First-principles data

DFT (r2SCAN) gives ordered GaP0.5As0.25Sb0.25 (space group P-42m) a calculated electronic band gap of 0.55 eV.
DFT-PBEsol predicts that ordered Ga1.5Al0.5BN3 (space group Cm) has an electron effective mass m* of 0.39 m_e.
HSE06@PBE predicts that ordered Cs0.5Rb0.5PbBr3 (space group P4/mmm) has a calculated electronic band gap of 2.12 eV.
DFT-PBEsol predicts that the Ni-Al compound Ni3Al4 (space group C2/m) (-1% uniaxial strain along [010]) has an average DOS within approximately ±0.2 eV of the Fermi level of 0.488 states/eV per atom.
PET-OMat-S (machine-learned potential) gives Li2GaPTe (space group P4/mmm) a wavenumber of the lowest-lying optical phonon at the Brillouin zone centre (negative if imaginary) of 58.60 cm⁻¹.
DFT-PBE predicts that the Fe-Co-Pt compound FeCo2Pt (space group Cm) has an average DOS within approximately ±0.4 eV of the Fermi level of 1.099 states/eV per atom, a spin polarization ratio near the Fermi energy of -57.10 % and a maximum site-projected spin moment of 2.812 Bohr magnetons.
DFT-PBE gives magnetite (Fe3O4) (on the lattice of Ga3O4) a mean nearest-neighbour (NN) spacing of 2.000 Å and an average distance from the Fe site to its first coordination shell of 2.065 Å.
DFT-PBEsol gives ordered TiAl0.5Ga0.5O3 (space group R3) (-1.5% biaxial strain in the (0001) plane) an out-of-plane strain normal to (0001) of 1.521 %.
DFT (LDA) predicts that the indium gallium nitride In5GaN6 (space group Cm) (+0.8% uniaxial strain along [001]) has an a-axis lattice constant of 12.61 Å, a unit cell dimension b of 3.425 Å, a c-axis length of 8.239 Å, a mass density of 7.035 g/cm3, a mean nearest-neighbour (NN) spacing of 2.065 Å and a distance from nitrogen to the closest atom in its first coordination shell of 1.954 Å.
HSE06@PBE predicts that ordered GeSe0.375Te0.625 (space group Cm) (+3% biaxial strain in the (001) plane, other dimensions held) has a calculated minimum vertical band gap of 0.831 eV.
GW (G0W0 from PBE) gives In3BN4 (space group Cm) a calculated minimum vertical band gap of 0.553 eV.
DFT-PBE gives hexagonal YH3O3 (space group P63/m) an electron effective mass m* of 0.55 m_e.
DFT-PBEsol predicts that the lanthanum phosphide LaP5 (space group P21/m) (remark: doubtful: this method may have relaxed the cell to another structure than the given one) has an a-axis lattice constant of 4.633 Å, a unit cell dimension b of 9.608 Å, a c-axis length of 5.635 Å, a mass density of 4.114 g/cm3, a mean nearest-neighbour (NN) spacing of 2.315 Å and a conventional-cell β of 109.0 deg. In the lab, it shows a = 4.885, b = 9.673, c = 5.577 Å (diffraction, on the paper's own axes).
MACE-MPA-0 (machine-learned potential) predicts that the indium gallium aluminum phosphide In3GaAl3P7 (space group R3m) has a mean atomic volume of 23.2 Å3/atom.
SevenNet-l3i5 (machine-learned potential) gives the ruthenium cobalt silicide RuCoSi2 (space group P21) a wavenumber of the lowest-lying optical phonon at the Brillouin zone centre (negative if imaginary) of 111.3 cm⁻¹.
DFT (LDA) gives Ag2CuSn (space group P21/m) (+1.5% biaxial strain in the (100) plane) a DOS at EF of 0.258 states/eV per atom, an energy relative to the unstrained structure of 2.884 meV per atom and a ⟨σ∥⟩ (tension positive) of 1.858 GPa.
DFT-PBE predicts that ordered GaP0.5As0.5 (space group P3m1) has a G_Hill of 44.83 GPa, a VRH Young's modulus of 110.3 GPa, a second-order elastic constant C11 of 134.1 GPa, a second-order elastic constant C12 of 42.15 GPa and a second-order elastic constant C13 of 26.63 GPa.
PBE+D3(BJ) gives CuInGeSe4 (space group I-4) a calculated electronic band gap of 0.50 eV. In the lab, CuInGeSe4 (tetragonal) shows a band gap of 1.23 eV.
EAM (force field) gives Fe5Co4Pd (space group P4/mmm) (+1% biaxial strain in the (001) plane) (remark: doubtful: it relaxed to a cell whose proportions differ from the given one's by over 8%) an energy relative to the unstrained structure of 0.812 meV per atom and a ⟨σ∥⟩ (tension positive) of 1.184 GPa.
DFT-PBE predicts that CdMg4S4Te (space group R3m) (-1% biaxial strain in the (0001) plane) has a mean atomic volume of 25.2 Å3/atom.
SevenNet-l3i5 (machine-learned potential) predicts that VW (space group Cmmm) has a wavenumber of the lowest-lying optical phonon at the Brillouin zone centre (negative if imaginary) of 157.4 cm⁻¹.
DFT (r2SCAN) gives InVN2Cl2 (space group Cm) a calculated electronic band gap of 1.61 eV.
DFT-PBEsol predicts that NiAs-type MoN (space group P63/mmc) (+2% biaxial strain in the (0001) plane) has an out-of-plane strain normal to (0001) of -1.138 %.
PET-OMat-S (machine-learned potential) gives ordered Sc0.75Al0.25N (space group R-3m) a G_Hill of 137.9 GPa, a VRH Young's modulus of 337.1 GPa, a second-order elastic constant C11 of 399.7 GPa, a second-order elastic constant C12 of 114.8 GPa, a second-order elastic constant C13 of 87.89 GPa and a second-order elastic constant C33 of 439.9 GPa.